DFT results

GGA-PBEsol gives tetragonal Ca₃W₂N₆ [I4/mmm, #139] (-2.4% isotropic strain within the (001) plane) a volume of 12.9 Å³ per atom.
r²SCAN predicts that monoclinic Sc₂C₃N₆ [C2/m, #12] has a mean distance from the Sc site to its 7 nearest neighbours of 2.290 Å.
r²SCAN predicts that cubic MgPtZnIn [F4̄3m, #216] has an energy of formation of -0.39 eV per atom.
BEEF-vdW gives hexagonal NaBrF₂ [P6₃/mmc, #194] (-1% axial strain in the [0001] direction) a volume of 19.4 Å³ per atom.
r²SCAN predicts that trigonal CuAsS [P3̄m1, #164] (with the lattice vectors of CuAsSe) has a lowest optical phonon at the zone centre (negative if imaginary) of 58.87 cm⁻¹.
Measurements on MgZnO2 (alloy, P63mc) find a band gap of 4.5 eV (film). DD-r²SCANH gives tetragonal MgZnO₂ [P4̄m2, #115] (pressurized to 20 GPa) a theoretical smallest direct gap of 5.326 eV.
HSE predicts that TlZnInI2Br4 [C2] has a theoretical band gap of 3.14 eV.
r²SCAN+D3(BJ) gives triclinic ZnIn₃BiTe₄ [P1, #1] an energy of formation of -0.38 eV per atom.
PET-MAD-S 1.6 (machine-learned potential) gives tetragonal Y₃PdAg₂ [P4/mmm, #123] (pressurized to 1.5 GPa) a lowest optical phonon at the zone centre (negative if imaginary) of 57.54 cm⁻¹.
GGA-PBEsol gives orthorhombic La₃YBi₄ [Cmmm, #65] a lowest optical phonon at the zone centre (negative if imaginary) of 46.56 cm⁻¹.
r²SCAN predicts that MgVGe [P4/nmm] (at 2 GPa) has a lattice constant a of 3.801 Å, a lattice constant c of 6.764 Å, a density of 5.025 g/cm³, a mean distance to the nearest neighbour of 2.620 Å, a shortest distance from V to its first shell of neighbours of 2.562 Å and a longest distance from V to its first shell of neighbours of 2.991 Å.
GGA-PBEsol gives In2GaAlSbP3 [P1] a hole mass (harmonic mean over directions) of 0.147 m_e, a shear modulus (Hill average) of 35.08 GPa, a Young's modulus (Hill average) of 89.62 GPa, a highest zone-centre vibration of the computed cell of 414.8 cm⁻¹, an energy of mixing from In2GaAlP4 and In2GaAlSb4 in the I-4 structure of 31.77 meV/atom and a Poisson's ratio (Hill average) of 0.277.
GGA-PBEsol gives tetragonal Mg₂CuAlSe₄ [I4̄2m, #121] a lowest optical phonon at the zone centre (negative if imaginary) of 61.99 cm⁻¹, a mean electronic relative permittivity of 6.315, a mean lattice thermal conductivity at 300 K of 5.839 W/(m K), a lattice thermal conductivity across the c axis at 300 K of 6.079 W/(m K), a lattice thermal conductivity along the c axis at 300 K of 5.358 W/(m K) and a mean lattice thermal conductivity at 300 K with a single isotope of each element of 5.970 W/(m K).
GGA-PBEsol predicts that orthorhombic Cu₆SnWSe₄S₄ [Imm2, #44] (+2.4% isotropic strain within the (010) plane) has a volume of 21.1 Å³ per atom.
HSE predicts that Rb2PtF4Cl2 [I4/mmm] (on the lattice of Cs2PtF4Cl2) has a theoretical smallest direct gap of 3.618 eV.
GGA-PBEsol predicts that tetragonal NiAl₄Ga [P4/mmm, #123] has a lowest optical phonon at the zone centre (negative if imaginary) of 146.8 cm⁻¹.
MGGAC predicts that tetragonal AgY₄Ga₃ [P4/mmm, #123] has a density of states within about 0.2 eV of the Fermi level of 0.479 states/eV per atom.
SevenNet-l3i5 (machine-learned potential) gives rhombohedral AuRhS₂ [R3̄m, #166] a bulk modulus of 106 GPa.
r²SCAN gives monoclinic Na₂Sc₂S₃Te [C2, #5] (remark: doubtful: it relaxed to a cell whose proportions differ from the given one's by over 8%) a mean electron mass of 2.73 electron masses.
Stillinger-Weber (force field) predicts that Cd2HgZnSe3S [Pmm2] has a transverse speed of sound in a polycrystal of 2.205 km/s and an elastic Debye temperature of 248.2 K.
vdW-DF-cx predicts that rhombohedral CS₁₄ [R3̄m, #166] (pressurized to 3 GPa) (remark: without LO-TO splitting) has a top optical phonon of 1503 cm⁻¹.
WC gives tetragonal Ti₂InGa [P4/mmm, #123] an energy of formation of -0.36 eV per atom.
SevenNet-0 (machine-learned potential) predicts that RuNiCu [P4mm] has a lowest optical phonon at the zone centre (negative if imaginary) of 65.21 cm⁻¹.
GGA-PBEsol gives hexagonal Ni₆SnSb [P6̄m2, #187] a lowest optical phonon at the zone centre (negative if imaginary) of 105.6 cm⁻¹.